Simulation summary

ordered Sn0.5Si2.5N4 [I-4, no. 82], in the unit cell of GeSi5N8 by GW (G0W0 from r2SCAN) => calculated VBM–CBM gap 5.2 eV
Ti2FeCo [P4/mmm] by BLYP+SOC => net magnetic moment μ 0.2 μB per atom
Mn2PdNiSb2 [R3m, no. 160], biaxial ε∥ = -1%, (0001) plane by DFT (PBEsol) => (0001) out-of-plane strain 1.002 %
LiMgPdSn-type CrFeCoGe by r2SCAN meta-GGA => net magnetic moment μ 0.8 μB per atom; vs expt.: saturation moment per atom 0.75 μB (polycrystal, 5 K, M(H) in a PPMS)
Sc4PSeS2 [P2/m, no. 10], biaxial ε∥ = +2%, (100) plane by MS1 => electronic DOS in a window of about ±0.2 eV centered on the Fermi energy 0.432 states/eV per atom
B2 CsBr by DFT-LDA => effective mass of electrons 0.50 m₀
BaSn3O4 [P-62c, no. 190] by DFT (PBEsol) => effective mass of electrons 0.50 m₀
PbZn4Se5 [I4/mmm, no. 139] by GAM (remark: doubtful: it includes the strain energy of another functional's geometry) => enthalpy of formation -0.1 eV atom⁻¹
Sn4Zn4Te3Se5 [Cmm2, no. 35], ordered, space group Cmm2, 25% unlike pairs by r2SCAN+rVV10 (remark: doubtful: a label or description may not fit the structure that was computed) => E_rel (reference: Cmm2 ordering, 58% unlike pairs) 4.230 meV/atom
Ti4Rh4Sb3As [P-43m] by HSE06 hybrid DFT => calculated VBM–CBM gap 1.6 eV
HfNb2In [P4/mmm, no. 123] by DFT (PBEsol) (remark: without LO-TO splitting) => maximum zone-center phonon frequency (no LO-TO splitting) 214 cm^-1
C6H4FNO2 [P1], at 2 GPa by rVV10 => effective mass of electrons 2.11 m₀
Ta2Pd2GeSi [Pmc21] by vdW-DF2 => volume per atom 17 Å^3/atom
Hf3Zr2In3 [Immm], on the lattice of Hf3Ti2In3 by DFT (PBEsol) => θD^el 270.2 K
Ti4CN3 [Cmmm] by PET-MAD-S 1.6 (machine-learned potential) => volume per atom 10 Å^3/atom
Al4ZrHfO10 [Amm2, no. 38] by SevenNet-l3i5 (machine-learned potential) => enthalpy of formation -3.1 eV atom⁻¹